| crystal | space group | system | lab value | theory | polycrystalline transverse sound velocity [km s⁻¹] | θ_D from elastic constants [K] |
|---|---|---|---|---|---|---|
| 2H-SiC | P63mc | started as wurtzite | SiC (3C, F-43m): Debye temperature 1200 K (300 K); SiC (phase not stated): transverse speed of sound 7.6 km/s (macroscopically isotropic) | GGA-PBEsol | 7.580 | 1140 |
| Na2Pb2S3 | C2/m | - | - | GGA-PBEsol | 1.724 | 187.4 |
| Ca₂AgMg | Amm2 | - | - | GGA-PBEsol | 1.936 | 211.2 |
| CuBTeSe | Cc | - | - | HSE | 2.796 | 345.1 |
| PbHg₂TeSSe | P2₁ | - | - | GGA-PBEsol | 1.050 | 112.3 |
| Cs₃Rb₃Cl₂Br₄ | C2 | - | - | HSE12 | 1.381 | 130.0 |
| TiVTa₂O₈ | Imm2 | - | - | MACE-MPA-0 (machine-learned potential) | 3.262 | 479.5 |
| Sb₂Ga₂S₅Se | C2 | - | - | GGA-PBEsol | 1.836 | 211.0 |
| La₂NiPdMn₂Ge₄ | C222 | - | - | MACE-MPA-0 (machine-learned potential) | 2.583 | 320.1 |
| Na2AcYTeS3 | Pm | - | - | PET-OMat-S (machine-learned potential) | 2.128 | 233.4 |
| NaSr₂AcSe₄ | P2/m | - | - | GGA-PBEsol | 2.224 | 237.5 |
| La₄CdNiO₄ | Cmmm | - | - | GGA-PBEsol | 1.608 | 195.8 |
| K₅ClI₄ | Immm | - | - | GGA-PBEsol | 1.485 | 143.5 |
| KTlTeSe₄ | Cm | - | - | GGA-PBEsol | 1.383 | 150.6 |
| Mn₂Ga₂Ge | P3̄m1 | - | - | GGA-PBEsol | 2.869 | 391.7 |
| Mg₃HgS₃Se | Cm | - | - | GGA-PBEsol | 2.038 | 236.9 |
| BaHgSe2 | Amm2 | - | - | GGA-PBEsol | 1.542 | 164.6 |
| Li2ThGeS4 | P2/m | - | - | GGA-PBEsol | 2.391 | 291.2 |
| Li₃LuSc₂Te₆ | P3̄1m | - | - | MACE-MPA-0 (machine-learned potential) | 2.018 | 223.4 |
| Li₂GeSe₃ | Imm2 | - | - | BLYP | 1.877 | 211.8 |
| Co₃Ag₂Ni₃ | P3m1 | - | - | GGA-PBEsol | 2.609 | 380.2 |
| Cd2ZnSeTeS | Cc | - | - | Stillinger-Weber (force field) | 2.352 | 260.6 |
| SrCO₃ | P2₁/m | - | SrCO3 (Pnma): transverse speed of sound 2.8 km/s (isotropic average from Brillouin elastic constants) | GGA-PBEsol | 2.723 | 383.9 |
| MgSO4 | F-43m | - | - | GGA-PBEsol | 2.767 | 345.0 |
| MgAs₂P₂ | P2₁/c | - | - | GGA-PBEsol | 2.876 | 343.8 |
| InAl₂N₃ | Cmc2₁ | - | - | GGA-PBEsol | 4.405 | 639.9 |
| In5P4Sb | I-4 | - | - | GGA-PBEsol | 2.415 | 267.5 |
| Rb2LaBiTe4 | P2/m | - | - | GGA-PBEsol | 1.618 | 158.5 |
| La₂W₄PbSiGe₂C₂ | I4mm | - | - | GGA-PBEsol | 2.882 | 369.2 |
| Hf₂TiO₆ | C2/m | - | - | SevenNet-l3i5 (machine-learned potential) | 2.840 | 395.3 |
| ZrTiV₄Mo₆ | C2/m | - | - | SevenNet-0 (machine-learned potential) | 1.729 | 234.8 |
| RuAu₃ | Cmmm | - | - | HSE | 1.874 | 246.8 |